Calculations on Cd₂HgSTe₂ (space group I-4m2, no. 119) with r2SCAN yield a calculated band gap of 0.4 eV.
Calculations on Hf₃ScZn₂Al₆ (space group R3m, no. 160) with r2SCAN yield a density of states within about 0.4 eV of the Fermi level of 0.495 states/eV per atom and an energy of mixing from Sc2ZnAl3 and Hf2ZnAl3 in the R-3m structure of 13.07 meV/atom.
With MACE-MPA-0 (machine-learned potential), we obtain for Sc2NO (space group C2/c) a formation energy of -2.6 eV/atom.
Calculations on the K₂TiF₅ (100) surface (space group Immm, no. 71) (6.0-Å-thick slab) with PBEsol yield a largest spin moment on one atom of 0.798 μB.
With r2SCAN, we obtain for cubic zirconium trialuminide a volume of 17 Å³/atom. When ZrAl3 (I4/mmm) is measured, the volume is 17.26 Å³/atom (diffraction).
Calculations on a (101)-oriented film of Fe₂Co₂Pd (thickness: approx. 11 Å, indexing: ordered cell) with PBEsol+DMFT yield a largest lasting moment of a d shell in the paramagnet of 2.737 μB and a largest instantaneous moment of a d shell of 2.896 μB.
With GW (G0W0@r2SCAN), we obtain for the low-cristobalite beryllium difluoride (001) surface (6.6-Å-thick slab) (remark: doubtful) a calculated smallest direct gap of 12.65 eV.
With r2SCAN+SOC, we obtain for Sc substituting for Hf in HfAg3S4 (space group P-43m) (1 in 4) a density of states within about 0.4 eV of the Fermi level of 0.732 states/eV per atom.
Calculations on the InGaNSb (100) surface (space group Pmn2₁, no. 31) (9.6-Å-thick slab) with r2SCAN+SOC yield a surface energy of 0.3 J/m2.
Calculations on HfNb3C2N2 (space group Cm) with optB88-vdW yield a density of states within about 0.2 eV of the Fermi level of 0.380 states/eV per atom.
Calculations on Cs₂Cd₂OSe₂ (space group C2/m, no. 12) with LDA yield a calculated widest gap near the Fermi level of 1.339 eV and a calculated gap between filled and empty levels of 1.339 eV.
With r2SCAN, we obtain for the Ta₁₀Ge₇ (10-10) surface (space group P-31m, no. 162) (13.4-Å-thick slab) a surface energy of 1.9 J/m2.